In2NAs (#26) was studied in PBEsol, where its calculated electronic band gap equals 0.0 eV.

Within HSE12s, the (11-20) surface of In2Al2NP3 (P3m1) (7.7 Å film) is found to have a calculated electronic band gap of 1.9 eV.

Nb2TaSc3C6 (#12) was studied in r2SCAN, where its calculated electronic band gap equals 0.0 eV.

Within HSE06, a (110)-oriented slab of ZnCu2Au (thickness ≈ 9 Å, indexed as {101} in the underlying tetragonal cell) is found to have a calculated electronic band gap of 0.0 eV.

Within r2SCAN, the (110) surface of B2NP (Pmc21) (7.5 Å film) is found to have a calculated electronic band gap of 1.4 eV.

Within SOGGA, Au3AgHf (#38) is found to have a calculated electronic band gap of 0.0 eV.

A (101)-oriented surface of α-sodium aluminum hydride (4.5 Å thick film) was studied in GW (G0W0@PBEsol) (remark: doubtful), where its calculated electronic band gap equals 8.4 eV.

Within HSE06, a (001)-oriented slab of scandium monogermanide (approx. thickness 10 Å, Zr instead of the outermost Sc) is found to have a calculated electronic band gap of 0.0 eV.

Within HSE06, GaZr4Hf2Sb2 (#38) is found to have a calculated electronic band gap of 0.0 eV.

Within OFR2, YNbSi (P4/nmm) is found to have a calculated electronic band gap of 0.0 eV.

Within r²SCAN+rVV10, a (110)-oriented surface of SnNiNb (#216) (12.6 Å thick film) is found to have a calculated electronic band gap of 0.0 eV.

A (100)-oriented surface of In8Ag (#139) (4.9 Å thick film) was studied in r²SCAN+rVV10, where its calculated electronic band gap equals 0.0 eV.

Within SCAN, Ta2Zr4Si5 (#12) is found to have a calculated electronic band gap of 0.0 eV.

A 2D sheet of TaHfSe (#129) (N = 3 layers) was studied in HSE03, where its calculated electronic band gap equals 0.0 eV.

Nb4Se3S5 (#8) was studied in rVV10, where its calculated electronic band gap equals 0.0 eV.

The (11-20) surface of MgPb4S2Se3 (R3m) (6.2 Å film) was studied in LDA (remark: doubtful: the cells may differ in a second way, such as a distortion that only some of them made, so their differences needn't come from the stated change), where its calculated electronic band gap equals 0.6 eV.

A (100)-oriented surface of HfGeSe (#129) (14.7 Å thick film) was studied in HSE06, where its calculated electronic band gap equals 0.0 eV.

Within PBEsol+SOC, Pt2Cu (P63/mmc) is found to have a calculated electronic band gap of 0.0 eV.

BiAgPb (#36) was studied in optB86b-vdW, where its calculated electronic band gap equals 0.0 eV.

A (001)-oriented surface of IrSbAs (#14) (11.7 Å thick film) was studied in HSE06, where its calculated electronic band gap equals 0.0 eV. Experiment gives bulk IrSbAs (phase not stated) a band gap of 0.4 eV (ceramic, approximate thermal gap, sintered sample, data up to 800 K, resistivity versus temperature).

SnHgCu2Se3Te (#8) was studied in HSE06 (remark: doubtful), where its calculated electronic band gap equals 0.3 eV.

TiHf2Zr3Ge2P (#38) was studied in optB86b-vdW, where its calculated electronic band gap equals 0.0 eV.

Within LDA, barium zincate (#33) is found to have a calculated electronic band gap of 2.1 eV.

scheelite-type lutetium orthovanadate was studied in sX-LDA, where its calculated electronic band gap equals 4.3 eV. In the lab, LuVO4 (I41/amd) shows a band gap of 3.79 eV (normal-incidence reflectance maximum).

A (110)-oriented surface of PdMoTiHf (#99) (9.1 Å thick film) was studied in BLYP, where its calculated electronic band gap equals 0.0 eV.

A 2D sheet of ScTeI (#156) (1 layer thick) was studied in r²SCAN-L, where its calculated electronic band gap equals 1.6 eV.

Within HSE06, a (100)-oriented surface of Sn2AgRh2 (#127) (11.3 Å thick film) is found to have a calculated electronic band gap of 0.0 eV.

Within PBEsol, CoUSrBaO6 (#216) (remark: doubtful) is found to have a calculated electronic band gap of 0.0 eV.

Within HSE06, TiHfMg2O6 (#146) is found to have a calculated electronic band gap of 5.1 eV.

TaZr2SiC4 (#156) was studied in r2SCAN, where its calculated electronic band gap equals 0.0 eV.

Within HSE06, a (010)-oriented surface of Co5FeZr6 (#65) (6.7 Å thick film) is found to have a calculated electronic band gap of 0.0 eV.

Within r2SCAN, AlLa4SbSe2 (#10) is found to have a calculated electronic band gap of 0.0 eV.